DFT results

Q: What does DFT (r2SCAN) give for triclinic FeZr7O16 (P1)?
A: The average volume per atom is 11.2 Å³ per atom.

Q: What does DFT (r2SCAN) give for tetragonal ZrCuP2 (P4/nmm)?
A: The average volume per atom is 15.1 Å³ per atom.

Q: What does DFT (r2SCAN) give for triclinic Pb15Zr16VO48 (P1)?
A: The average volume per atom is 14.5 Å³ per atom.

Q: What does DFT (r2SCAN) give for cubic HfGa (Fm-3m)?
A: The average volume per atom is 20.0 Å³ per atom.
Experiment gives HfGa (Pbcm) a volume of 18.35 Å³/atom (diffraction).

Q: What does DFT (r2SCAN) give for orthorhombic Hf4PdCu (Cmmm)?
A: The average volume per atom is 18.9 Å³ per atom.

Q: What does DFT-PBEsol give for orthorhombic TiTaN (Pmn21)?
A: The average volume per atom is 12.5 Å³ per atom.

Q: What does r²SCAN+rVV10 give for rhombohedral LiMnI3 (R-3)?
A: The average volume per atom is 30.7 Å³ per atom.

Task: estimate the DFT (r2SCAN) result for cubic Ta24W7Fe (Fm-3m).
Answer: average volume per atom 17.2 Å³ per atom

Q: What does vdW-DF-cx give for trigonal BaCa17Ga18Se18S27 (P3m1)?
A: The average volume per atom is 24.2 Å³ per atom.

Task: estimate the DFT (r2SCAN) result for tetragonal Cu3BeS4 (I-42m).
Answer: average volume per atom 16.5 Å³ per atom

Q: What does hybrid DFT (HSE06) give for rhombohedral Li2GeTeO6 (R3)?
A: The average volume per atom is 10.4 Å³ per atom.

Q: What does DFT (LDA) give for Ca2Pd2Si (Fdd2)?
A: The average volume per atom is 19.8 Å³ per atom.

Task: estimate the r²SCAN+rVV10 result for monoclinic Zn3Al2Se6 (C2).
Answer: average volume per atom 23.3 Å³ per atom

Q: What does r²SCAN+rVV10 give for trigonal Rb3Bi2I6Cl3 (P-3m1)?
A: The average volume per atom is 41.1 Å³ per atom.

Task: estimate the r²SCAN+rVV10 result for orthorhombic K2SnTe3 (Cmce).
Answer: average volume per atom 35.8 Å³ per atom
When it is measured, the volume is 36.01 Å³/atom (170 K, diffraction).

Task: estimate the r²SCAN+rVV10 result for hexagonal cesium magnesium chloride (CsMgCl3) (P63/mmc).
Answer: average volume per atom 27.4 Å³ per atom